With MGGAC, we obtain for rutile SnO2 (P42/mnm) (+0.75% biaxial strain in the (100) plane) a theoretical E_g of 2.16 eV. As measured, unstrained SnO2 (tetragonal, P42/mnm) has a band gap of 3.6 eV.

With rSCAN, we obtain for ordered Mg0.25Zn0.75Te (P-43m, cubic) a theoretical direct gap E_g,dir of 1.843 eV. In the lab, Mg0.25Zn0.75Te (alloy, F-43m) shows a band gap of 2.4 eV (UV-vis-NIR transmittance).

Calculations on C4 Mo2 Ta1 W1 (Pmm2, orthorhombic) with PET-OMat-S (machine-learned potential) yield a ΔE_f of -0.23 eV per atom.

Calculations on Ag1 Cd3 (Cmmm, orthorhombic) with PET-OMat-S (machine-learned potential) yield a ΔE_f of -0.02 eV per atom. Experimentally, Ag1 Cd3 (P63/mmc) has a formation enthalpy of -20.6 kJ/mol (298 K).